First-principles data

Compound & Symmetry & Case & expt. & Method & Remark & Result \\
\hline
SnGeSe$_{4}$ & #2 & - & - & LDA & doubtful: it includes the strain energy of another functional's geometry & energy relative to the C2/m ordering -0.214 meV per atom \\
LiI & P63mc & -2.25% biaxial strain in the (0001) plane & - & PBE+D3 & - & harmonic mean of the directional hole effective masses 0.904 mₑ \\
L11 CuNi & - & - & - & vdW-DF-C09 & - & density of states within about 0.2 eV of the Fermi energy 0.866 states/eV per atom; ⟨v$_{F}$⟩ 3.460 10⁵ m/s \\
NiCo$_{3}$Si$_{4}$ & #146 & (11$\bar{2}$0) in-plane biaxial strain of +2% & - & GFN1-xTB (tight binding) & - & volume 11.9 Å³/atom \\
Hf$_{2}$MgO$_{5}$ & #63 & with the lattice vectors of MgTi$_{2}$O$_{5}$ & - & r²SCAN & - & average nearest-neighbour interatomic distance 1.920 Å; ⟨d⟩ from the Hf site to its 6 NNs 2.011 Å \\
SnMg$_{2}$SiAs$_{4}$ & #82 & (110) in-plane biaxial strain of -3% & - & HSE06 & doubtful: it includes the strain energy of another functional's geometry & strain-induced change in total energy 14.78 meV per atom \\
Mn$_{4}$Ti$_{2}$Ho$_{2}$Si$_{7}$ & #139 & - & - & PBE & - & volume 14.8 Å³/atom \\
tetragonal WSi$_{2}$ & #139 & uniaxial strain ε = -2% along [001] & - & PET-OMat-S (machine-learned potential) & - & strain-induced change in total energy 8.011 meV per atom; longitudinal stress in uniaxial tension (+) or compression (−) -9.489 GPa \\
GaB$_{2}$N$_{2}$As & #156 & P = 5 GPa & - & PET-OMat-S (machine-learned potential) & - & volume 10.3 Å³/atom \\
Al$_{2}$GaSb$_{3}$ & #9 & - & - & LDA & doubtful: it includes the strain energy of another functional's geometry & formation energy from the elements -0.14 eV per atom \\
WTe$_{2}$ & - & atomically thin sheet & - & r2SCAN+rVV10 & - & electron affinity 3.70 eV \\
Pt$_{6}$MoNb & #187 & uniaxial strain ε = -2% along [0001] & - & optB88-vdW & - & density of states within about 0.2 eV of the Fermi energy 0.653 states/eV per atom; strain-induced change in total energy 6.573 meV per atom; longitudinal stress in uniaxial tension (+) or compression (−) -6.467 GPa \\
Ga$_{2}$In$_{3}$ScP$_{6}$ & #8 & - & - & LDA & doubtful: it includes the strain energy of another functional's geometry & formation energy from the elements -0.36 eV per atom \\
beta-quartz SiO$_{2}$ & - & (0001) in-plane biaxial strain of +0.5% & unstrained SiO2 (P42/mnm): highest zone-centre phonon = 966.2 cm⁻¹ (Raman) & Tersoff (force field) & without LO-TO splitting & ω$_{max}$(Γ) 1238 cm^-1 \\
tetragonal GaAgS$_{2}$ & - & (001) in-plane biaxial strain of -1% & unstrained GaAgS2 (I-42d): band gap = 2.75 eV (298 K) & PBE & - & computed band gap 0.93 eV \\
WTi2VS8 & Cmm2 & +3.6% biaxial strain in the (001) plane, other dimensions held & - & PBEsol & - & density of states within about 0.4 eV of the Fermi energy 0.608 states/eV per atom; strain-induced change in total energy 33.34 meV per atom; ⟨σ$_{∥}$⟩ (tension positive) 7.448 GPa \\
Sn$_{2}$MgTeO$_{6}$ & #225 & with the lattice vectors of MgPb$_{2}$TeO$_{6}$ & - & PBEsol & - & computed direct band gap 2.195 eV \\
RuO2 & P42/mnm & - & density = 6.97 g/cm³ (rutile), a = 4.492, c = 3.107 Å (rutile, Guinier X-ray diffraction) & PBE & - & volumetric mass density 6.918 g/cc; average nearest-neighbour interatomic distance 1.956 Å; a-axis lattice constant 4.524 Å; lattice parameter c 3.122 Å; ⟨d⟩ from the Ru site to its 6 NNs 1.982 Å \\
Ni$_{2}$CoFe & #166 & (0001) in-plane biaxial strain of -1.5% & - & AM05 & - & computed band gap 0.00 eV \\
K3Co2Cl7 & I4/mmm & - & - & LDA & - & maximum local spin moment 2.255 Bohr magnetons \\
Rb2WBr6 & Fm-3m & - & - & PBEsol & - & ν$_{H}$ 0.279; polycrystalline longitudinal elastic wave velocity v$_{l}$ 2.273 km s⁻¹; polycrystalline shear wave velocity 1.258 km s⁻¹; Debye temperature derived from elastic moduli 132.4 K \\
Nb$_{2}$BiKO$_{6}$ & #225 & - & - & PBE & - & formation energy from the elements -2.09 eV per atom \\
PtNi & #166 & - & Ni0.5Pt0.5 (alloy, Fm-3m): saturation moment per atom = 0.22 μB (average moment per atom) & r²SCAN & - & magnetic moment per atom 0.55 μB per atom \\
NiPt$_{2}$Fe & #123 & uniaxial strain ε = +2.4% along [001] & - & PBE & - & volume 13.8 Å³/atom \\
PdPtSe$_{3}$S & #4 & uniaxial strain ε = +1.5% along [010] & - & r2SCAN+rVV10 & - & computed band gap 0.33 eV \\
SiGe & #44 & - & Si0.5Ge0.5 (alloy, amorphous): optical gap = 1.45 eV (film, hydrogenated a-Si,Ge:H, about 50 at.% Ge, glow discharge, Tauc plot) & HSE06@PBE & - & computed band gap 1.05 eV \\
HfZrTiS₆ & R3, #146 & - & - & PBE+D3(BJ) & - & average electron effective mass 0.58 mₑ \\
SrB$_{12}$Si & #123 & - & - & SevenNet-l3i5 (machine-learned potential) & - & lowest optical phonon frequency at Γ (imaginary shown as negative) -258.9 cm^-1 \\
YLa & #187 & P = 4 GPa & - & PET-MAD-S 1.6 (machine-learned potential) & - & volume 31.4 Å³/atom \\
Cd$_{3}$MgS$_{2}$Se$_{2}$ & #156 & with the lattice vectors of MgZn$_{3}$S$_{2}$Se$_{2}$ & - & PET-MAD-S 1.6 (machine-learned potential) & without LO-TO splitting & ω$_{max}$(Γ) 446 cm^-1 \\
GeZn2O3 & P3m1 & - & - & PBEsol & - & harmonic mean of the directional hole effective masses 2.364 mₑ \\
SnSi$_{3}$O$_{8}$ & #10 & uniaxial strain ε = +1.5% along [001] & - & PET-OMAD-S (machine-learned potential) & - & strain-induced change in total energy 1.640 meV per atom; longitudinal stress in uniaxial tension (+) or compression (−) 3.922 GPa \\